Compound & Space group & Case & experiment & Method & Remark & Result \\
\hline
perovskite KZnF3 & Pm-3m & - & thermal conductivity 5.5 W/(m K) (295 K) & PET-MAD-S 1.6 (machine-learned potential) & - & lattice thermal conductivity (κxx + κyy + κzz)/3 at 300 K 3.451 W/(m K); average lattice thermal conductivity of the isotopically pure crystal at 300 K 3.464 W/(m K) \\
Mg2La2Pd & No. 139 & - & - & r²SCAN+SOC & doubtful & average DOS within approximately ±0.2 eV of the Fermi level 0.743 states/eV per atom \\
AgNaSn2F6 & No. 146 & - & - & r2SCAN & - & direction-averaged hole mass mh (harmonic mean) 2.388 m0 \\
Mo8CrW & No. 2 & - & - & r²SCAN-L & doubtful: it includes the strain energy of another functional's geometry & E_f 0.04 eV per atom \\
InGaNBi & Pm & - & - & TM & - & calculated bandgap 0.00 eV \\
Zr2AuCu & I4/mmm & - & - & LDA & - & mean atomic volume 17.2 Å^3/atom \\
In2AlAsSb2 & I-4m2 & +1.5% biaxial strain in the (001) plane & - & HSE06 & - & calculated bandgap 0.61 eV \\
HP-clinoenstatite MgSiO3 & - & -2.25% biaxial strain in the (001) plane & unstrained MgSiO3 (Pbca): volume 10.42 Å³/atom (diffraction) & HSE06 & - & mean atomic volume 9.8 Å^3/atom \\
TaNbCr4 & F-43m & - & - & HSE06 & - & E_f 0.64 eV per atom \\
Hf3S2SeTe3 & No. 146 & -1% biaxial strain in the (0001) plane & - & HSE06+D3(BJ) & - & calculated bandgap 0.00 eV \\
LaAl & Pm-3m & - & - & PET-OMAD-S (machine-learned potential) & without LO-TO splitting & highest Γ-point phonon frequency 190 cm⁻¹ \\
CuTlO2 & No. 166 & - & - & HSE06 & without LO-TO splitting & highest Γ-point phonon frequency 628 cm⁻¹ \\
Cu2CdI4 & No. 121 & - & - & LDA & - & mean atomic volume 29.8 Å^3/atom \\
MoCoSi & P-62m & - & - & PBEsol & without LO-TO splitting & highest Γ-point phonon frequency 432 cm⁻¹ \\
Gd2Si2O7 & C2/m & +1.5% biaxial strain in the (100) plane & - & mTASK & - & magnetic moment per atom 1.27 Bohr magnetons per atom \\
In2Si2O7 & No. 14 & - & - & SevenNet-0 (machine-learned potential) & - & E_f -2.28 eV per atom \\
β-NiAl & - & +3% shear strain between [110] and [001] & - & HSE06 & without LO-TO splitting & highest Γ-point phonon frequency 312 cm⁻¹ \\
LiInTe2 & No. 164 & - & - & MACE-MPA-0 (machine-learned potential) & - & bulk modulus K 31 GPa \\
Na2PbZnF6 & No. 225 & - & - & PET-MAD-S 1.6+D3(BJ) (machine-learned potential) & - & mean atomic volume 16.4 Å^3/atom \\
PdAuAgIn & No. 119 & -2.4% biaxial strain in the (100) plane & - & HISS & - & calculated bandgap 0.00 eV \\
Ba2Bi2O5 & No. 123 & - & - & r2SCAN & - & mean atomic volume 18.1 Å^3/atom \\
NbPt & Amm2 & +0.5% uniaxial strain along [001] & - & SCAN+rVV10 & - & average DOS within approximately ±0.2 eV of the Fermi level 0.818 states/eV per atom; E_strained − E_unstrained 0.257 meV/atom; uniaxial stress (+ tensile, − compressive) 1.114 GPa \\
InB3P2Sb2 & No. 115 & - & - & AM05 & - & E_f 0.23 eV per atom \\
NdTeF & No. 67 & - & - & B1WC & - & magnetic moment per atom 0.00 Bohr magnetons per atom \\
Ag2ZnSnS3Se & No. 8 & - & - & LAK & doubtful & direction-averaged hole mass mh (harmonic mean) 0.428 m0 \\
MoVN & No. 156 & - & - & MACE-MPA-0 (machine-learned potential) & - & E_f -0.53 eV per atom \\
ordered Sc0.25Ga0.25Al0.5N & No. 65 & +1.2% uniaxial strain along [100] & - & PET-OMat-S (machine-learned potential) & - & E_strained − E_unstrained 1.418 meV/atom; uniaxial stress (+ tensile, − compressive) 3.917 GPa \\
Hg2AsI2 & P-1 & on the lattice of Hg2SbI2 & - & r²SCAN+D3(BJ) & - & mean nearest-neighbour distance 2.604 Å; mean bond length between the As site and its 3 nearest neighbours 2.513 Å \\
BaCu2O2 & I41/amd & +3% shear strain between [100] and [001] & - & r2SCAN & - & E_strained − E_unstrained 0.860 meV/atom; shear stress 0.559 GPa \\
Al2Ga4PAs5 & Pmm2 & - & - & HSE06 & - & calculated density 4.540 g/cm^3; mean nearest-neighbour distance 2.431 Å; lattice constant a 3.996 Å; cell parameter along the b axis 11.99 Å; unit cell dimension c 5.637 Å; average distance between Al and its 4 nearest neighbours 2.441 Å \\
V2Cu3Ir3 & No. 187 & - & - & r2SCAN & - & phonon-limited basal-plane resistivity at 300 K 46.42 micro-ohm cm; ρc (phonon-limited, 300 K) 26.25 micro-ohm cm; electron-phonon coupling constant λ 0.395; mean free path of electrons at 300 K 4.574 nm \\
ordered ZnSe0.5Te0.5 & No. 160 & - & - & PBEsol & without LO-TO splitting & highest Γ-point phonon frequency 213 cm⁻¹ \\